At the HSE06@PBE level, Li₄PCl (space group R3̄m, No. 166) shows a calculated smallest direct gap of 1.494 eV.

According to mBJ, α-Pb3V2O8 (space group C2) has a calculated smallest direct gap of 3.300 eV.

At the DFT (PBEsol) level, ordered In₀.₂₅Ga₀.₂₅Al₀.₅N (space group P4̄2m, No. 111) (uniaxially strained by +1.6% along [001]) shows a calculated smallest direct gap of 1.837 eV.

According to HSE06@PBE, calcite-type NaNO₃ (under +2.25% shear between [0001] and [112̄0]) has a calculated smallest direct gap of 5.499 eV.

According to PBEsol+D3(BJ), a 2D form of InTe has a calculated smallest direct gap of 1.886 eV.

According to DFT (PBEsol), alpha-Zn3P2 (space group P42/nmc) has a calculated smallest direct gap of 0.243 eV. Measurements on it find a band gap of 1.5 eV (tetragonal, direct).

According to GW (G0W0 from PBE), rutile MgF₂ (biaxially strained by -1% in the (001) plane) has a calculated smallest direct gap of 11.25 eV. As measured, unstrained MgF2 (P42/mnm) has a band gap of 12.0 eV.

According to r2SCAN meta-GGA, Ge5SiN8 (space group R-3m) (-3.6% uniaxial strain along [1-100], other dimensions held) has a calculated smallest direct gap of 2.475 eV.

At the HSE06@PBE level, ordered GaP₀.₂₅As₀.₇₅ (space group Amm2, No. 38) shows a calculated smallest direct gap of 1.196 eV. Measurements on GaP0.25As0.75 (alloy, F-43m) find a band gap of 1.72 eV (film, photoluminescence).

According to r2SCAN meta-GGA, cubic perovskite KMgF₃ (biaxially strained by +1% in the (001) plane) has a calculated smallest direct gap of 8.464 eV.

At the HSE06@PBE level, a sheet of WMoTe4 (-1.5% uniaxial strain in its plane, at right angles to a shortest lattice vector) shows a calculated smallest direct gap of 1.710 eV.

According to r²SCAN+D3(BJ), 1T-HfSe₂ (at 4 gigapascals) has a calculated smallest direct gap of 1.458 eV. In experiments on HfSe2 (1T, P-3m1) at ambient pressure, the smallest direct gap is 2.02 eV (reflectivity).

According to HSE06@PBE, ZnSO₄ (space group Pnma, No. 62) (remark: doubtful: the cell may not be fully relaxed) has a calculated smallest direct gap of 6.256 eV.

At the DFT (PBE) level, ordered Al₁.₅Ga₀.₅O₃ (space group Cm, No. 8) (biaxially strained by +3% in the (010) plane) shows a calculated smallest direct gap of 3.547 eV. Measurements on Al1.5Ga0.5O3 (alloy, R-3c) find a band gap of 7.88 eV (film, XPS energy-loss onset).

According to PBE+D3, NaI (space group Fm3̄m, No. 225) (uniaxially strained by -3% along [111]) has a calculated smallest direct gap of 3.835 eV. As measured, unstrained NaI (Fm-3m) has a band gap of 5.9 eV (at an uncertain temperature).

At the PBE0@PBE level, BaZnOS (space group Cmcm, No. 63) (biaxially strained by +3.6% in the (100) plane) shows a calculated smallest direct gap of 4.403 eV.

According to HSE06 hybrid DFT, YScAlN₃ (space group P3m1, No. 156) has a calculated smallest direct gap of 2.531 eV.

At the HSE06@PBE level, BeCd₂PbSe₄ (space group Pmm2, No. 25) (fixed BeCd₂HgSe₄ cell) shows a calculated smallest direct gap of 1.970 eV.

According to DFT-LDA, Ba₂AlTaO₆ (space group P4/mmm, No. 123) has a calculated smallest direct gap of 1.175 eV.

According to HSE06@PBE, a sheet of GeSb2Se2Te2 (remark: doubtful: the step to a band edge, which was taken from another method's bands, may not hold here) has a calculated smallest direct gap of 0.502 eV.

At the LDA (VWN) level, CdI2-type HfS₂ (biaxially strained by -1% in the (0001) plane) shows a calculated smallest direct gap of 1.564 eV.

At the PBE0@PBE level, Ba₂Zr₆BCl₁₇ (space group I4/m, No. 87) (at 1.5 gigapascals) shows a calculated smallest direct gap of 2.434 eV.

According to HSE06 hybrid DFT, La₅YO₉ (space group R3, No. 146) has a calculated smallest direct gap of 5.510 eV.

At the HSE06 hybrid DFT level, a 2D form of SnSSe shows a calculated smallest direct gap of 2.201 eV.